Computed values

With r²SCAN+rVV10, we obtain for Pb substituting for Cu in SrYCuSe3 [Cmcm] (1 in 6) a calculated widest gap near the Fermi level of 1.146 eV and a calculated gap between filled and empty levels of 0.000 eV. Calculations on Rb2Zn2OS2 [C2/m] with HSE yield a calculated widest gap near the Fermi level of 3.505 eV and a calculated gap between filled and empty levels of 3.505 eV. Calculations on InAl2As3 [P3m1, No. 156] with DFT-LDA yield a calculated widest gap near the Fermi level of 0.613 eV and a calculated gap between filled and empty levels of 0.613 eV. With PBE0, we obtain for BaGeOsO6 [P312, No. 149] (remark: doubtful) a calculated widest gap near the Fermi level of 2.199 eV. Calculations on a substitutional Nb impurity at the vanadium site (Nb_{V}) in HfV2WO10 [P4, No. 75] (1 in 4) with HSE yield a calculated widest gap near the Fermi level of 2.407 eV and a calculated gap between filled and empty levels of 2.407 eV. Experimentally, undoped SrTiO3 (perovskite, I4/mcm) has a band gap of 3.22 eV (single crystal, 8 K, photoluminescence). With SCAN0, we obtain for a substitutional vanadium impurity at the Sr site in antiferrodistortive SrTiO3 (1 in 8) (remark: doubtful) a calculated widest gap near the Fermi level of 2.517 eV. Experiment gives undoped TiO2 (I41/amd) an optical gap of 3.2 eV (the edge, not the first allowed direct transition, at room temperature, by optical absorption). With PBE0, we obtain for Cu substituting for Ti in ramsdellite TiO2 [Pnma] (1 in 8) a calculated widest gap near the Fermi level of 2.744 eV, a calculated gap between filled and empty levels of 2.744 eV, a net spin moment of the cell of 1 μB and a largest spin moment on one atom of 0.668 μB. Calculations on a substitutional P impurity at the S site (P_{S}) (site 2 of 2) in Zr3S2Se4 [P3m1, No. 156] (12.5% P) with HSE06+D3(BJ) yield a calculated widest gap near the Fermi level of 0.856 eV and a calculated gap between filled and empty levels of 0.000 eV. With r²SCAN, we obtain for a neutral Zn-on-Sn antisite in ZnSnSi2O7 [C2/c] (44-atom cell) a calculated widest gap near the Fermi level of 3.406 eV and a calculated gap between filled and empty levels of 0.060 eV. Calculations on Ga5Al3P5As3 [Pm, No. 6] with HSE yield a calculated widest gap near the Fermi level of 1.148 eV and a calculated gap between filled and empty levels of 1.148 eV. Calculations on a substitutional S impurity at the O site (S_{O}) (site 3 of 4) in MgSnGe2O7 [C2, No. 5] (7.14% S) with HSE (remark: doubtful: the cell's symmetry or starting geometry may have kept it from a lower structure) yield a calculated widest gap near the Fermi level of 3.618 eV and a calculated gap between filled and empty levels of 3.618 eV. Calculations on a substitutional P impurity at the Sb site (P_{Sb}) (site 3 of 3) in GaAl5As3Sb3 [Pmm2, No. 25] (1 in 6) with rSCAN yield a calculated widest gap near the Fermi level of 1.141 eV and a calculated gap between filled and empty levels of 1.141 eV. With HSE, we obtain for In2Ga2S3Te [Pm, No. 6] a calculated widest gap near the Fermi level of 1.665 eV and a calculated gap between filled and empty levels of 1.665 eV. Calculations on LaIrH6 [R-3m, No. 166] with r²SCAN yield a calculated widest gap near the Fermi level of 2.988 eV and a calculated gap between filled and empty levels of 2.988 eV. When undoped Bi2CuO4 (P4/ncc) is measured, the band gap is 1.75 eV. Calculations on a substitutional Sb impurity at the Bi site (Sb_{Bi}) in Bi2CuO4 [P4/ncc, No. 130] (1 in 8) with WC (remark: not the ground state; doubtful: the run may have ended in a false, metastable or unconverged electronic or spin state) yield a calculated widest gap near the Fermi level of 0.919 eV and a calculated gap between filled and empty levels of 0.000 eV. With DFT-LDA, we obtain for a substitutional Ba impurity at the K site (Ba_{K}) (8-fold site) in K2P3 [Fddd, No. 70] (1 in 16) a calculated widest gap near the Fermi level of 0.665 eV and a calculated gap between filled and empty levels of 0.000 eV. Calculations on Nb2Co2GaBi [I-42d, No. 122] with GAM yield a calculated widest gap near the Fermi level of 0.807 eV and a calculated gap between filled and empty levels of 0.807 eV. Calculations on a substitutional Se impurity at the Br site (Se_{Br}) (3-fold site) in Cs3Li2Br5 [Cm, No. 8] (1 in 15) with HSE yield a calculated widest gap near the Fermi level of 2.804 eV, a calculated gap between filled and empty levels of 1.700 eV, a net spin moment of the cell of 1 μB and a largest spin moment on one atom of 0.586 μB. As measured, undoped Bi2Se2Te (alloy, R-3m) has a band gap of 0.25 eV (ARPES at 10-80 K). With sX-LDA, we obtain for a substitutional Li impurity at the Bi site (Li_{Bi}) in tetradymite-type Bi2Se2Te (1 in 14) a calculated widest gap near the Fermi level of 1.127 eV. With RS-DDH, we obtain for a neutral S vacancy (site 4 of 4) in Sn4S6SeTe [Cm] (24-atom cell) a calculated widest gap near the Fermi level of 0.736 eV and a calculated gap between filled and empty levels of 0.736 eV. With GGA-PBEsol, we obtain for CoPtF6 [P-31c, No. 163] (remark: doubtful) a calculated widest gap near the Fermi level of 0.694 eV. With HSE, we obtain for NbVO5 [P4/nmm] a calculated widest gap near the Fermi level of 3.048 eV and a calculated gap between filled and empty levels of 3.048 eV. As measured, undoped BaSe3 (P-421m) has a band gap of 1.6 eV (powder, optical absorption edge). Calculations on a neutral vacancy on the Se sublattice (V_{Se}) (site 2 of 3) in BaSe3 [Pc, No. 7] (32-atom cell) with PBE0 yield a calculated widest gap near the Fermi level of 2.216 eV and a calculated gap between filled and empty levels of 2.216 eV. As measured, Bi2Se3 (R-3m) has a band gap of 0.27 eV (tetradymite, 298 K). Calculations on rhombohedral Bi2Se3 [R-3m, No. 166] with HSE06+D3(BJ) yield a calculated widest gap near the Fermi level of 0.837 eV and a calculated gap between filled and empty levels of 0.837 eV.